Simulation summary

We ran HSEsol on a 2D form of molybdenum(IV) selenide and found that its IP is 5.79 eV.
When a (001)-oriented B1 lead sulphide surface (8.9 Å film) is calculated with vdW-DF-C09, the IP is 4.57 eV. Experiment gives PbS (Fm-3m) an ionisation energy of 5 eV (photoemission threshold).
We ran HSE06@PBE on the (11-20) surface of InGaAlP3 (space group P3m1) (7.9 Å film) and found that its IP is 5.91 eV.
When a (11-20)-oriented B2NP surface (space group P3m1) (8.7 Å film) is calculated with DFT (PBE), the IP is 4.73 eV.
When the (100) surface of GeSiN2O (space group P21) (19.2 Å film) is calculated with HSE03, the IP is 7.59 eV.
When a (11-20)-oriented Mg3STe2 surface (space group P-3m1) (10.0 Å film) is calculated with hybrid DFT (HSE06), the IP is 5.11 eV.
We ran revPBE on a (0001)-oriented corundum-type indium sesquioxide surface (space group R-3c) (9.8 Å film) and found that its IP is 6.56 eV. When In2O3 (Ia-3) is measured, the ionisation energy is 8.15 eV.
We ran DFT-LDA on a 2D form of orthorhombic germanium(II) sulfide (space group Pnma) (1 layer) and found that its IP is 5.37 eV. Experimentally, GeS (orthorhombic layered, Pnma) has an ionisation energy of 5.74 eV (XPS).
When a (11-20)-oriented SnSi2Ge3 surface (space group P3m1) (6.1 Å film, hydrogen-capped) is calculated with DFT (PBEsol), the IP is 4.67 eV.
We ran DFT (PBE) on the (11-20) surface of CdSe (space group P63/mmc) (8.1 Å film) and found that its IP is 5.91 eV. As measured, CdSe (phase not stated) has an ionisation energy of 6.62 eV (photothreshold).
When a (11-20)-oriented ordered Ga0.75Al0.25As surface (space group P3m1) (10.0 Å film) is calculated with HSE06@PBE, the IP is 5.56 eV.
When a 2D form of MgSn3O4 (space group I4mm) (2 layers) is calculated with r2SCAN+D3(BJ) (remark: doubtful), the IP is 5.46 eV.
We ran WC on a sheet of Pb4SSe2Te (space group Cm) (2 layers) (remark: doubtful) and found that its IP is 4.49 eV.
We ran PBE+D3 on a 2D form of CdBrI (space group P3m1) (1 layer) (remark: doubtful) and found that its IP is 6.50 eV.
When a (11-20)-oriented GaAl3PAs3 surface (space group R3m) (10.0 Å film) is calculated with DFT (PBE), the IP is 5.29 eV.
When the (11-20) surface of wurtzite InSb (space group P63mc) (4.7 Å film) is calculated with DFT (PBE), the IP is 4.99 eV. Experimentally, InSb (F-43m) has an ionisation energy of 4.8 eV (photoemission threshold).
When a 2D form of Bi2Sb4Se6Te3 is calculated with revTPSS, the IP is 5.67 eV.
We ran WC on a 2D form of aluminium nitride and found that its IP is 5.40 eV.
We ran DFT (PBE) on a (010)-oriented lead(II) sulfite surface (space group P21/m) (10.6 Å film) and found that its IP is 6.04 eV.
We ran DFT-LDA on the neutral Va_Te defect (site 1 of 5) in a sheet of Ge2Sb4Se3Te5 (28-atom cell) (remark: doubtful) and found that its IP is 5.65 eV.
When a (010)-oriented SnGeSi surface (space group Cm) (6.3 Å film, hydrogen-capped) is calculated with hybrid DFT (HSE06), the IP is 5.15 eV.
When a 2D form of WMoSe3Te (space group C2/m) (2 layers) is calculated with r2SCAN+D3(BJ), the IP is 4.72 eV.
When a 2D form of alpha-germanium monoselenide (space group Pnma) (2 layers) is calculated with HSE06@PBE, the IP is 4.80 eV. Measurements on GeSe (orthorhombic (GeS-type, Pnma)) find an ionisation energy of 5.47 eV (photoemission).
We ran DFT (PBE) on a sheet of BiSbSeTe2 (remark: doubtful) and found that its IP is 5.68 eV.
When a (100)-oriented tetragonal copper cadmium germanium selenide surface (8.6 Å film) is calculated with DFT (PBEsol), the IP is 5.49 eV.
We ran HSE06+D3(BJ) on the (010) surface of B3AlP2As2 (space group Cm) (6.8 Å film) and found that its IP is 5.60 eV.
When a (11-20)-oriented aluminium oxide surface (space group R3m) (4.5 Å film) is calculated with DFT-LDA, the IP is 6.76 eV.
When the (10-10) surface of Sn3SSe2 (space group P-3m1) (7.2 Å film) is calculated with DFT (PBEsol), the IP is 4.98 eV.
We ran PBE+D3(BJ) on a sheet of ZrSnS4 (space group C2/m) (2 layers) and found that its IP is 6.52 eV.
We ran PBE+D3 on a (110)-oriented zinc-blende cuprous chloride surface (space group F-43m) (16.8 Å film) (remark: doubtful: the cells may differ in a second way, such as a distortion that only some of them made, so their differences needn't come from the stated change) and found that its IP is 5.37 eV.
We ran DFT (PBEsol) on the (110) surface of rutile TiO2 (space group P42/mnm) (13.0 Å film) and found that its IP is 7.42 eV. Experimentally, it has an ionisation energy of 7.67 eV (single crystal, (110) face, UPS work function plus XPS valence-band edge).
When a (010) slab of lanthanum orthoborate (about 8 Å thick) is calculated with DFT (r2SCAN), the IP is 6.57 eV.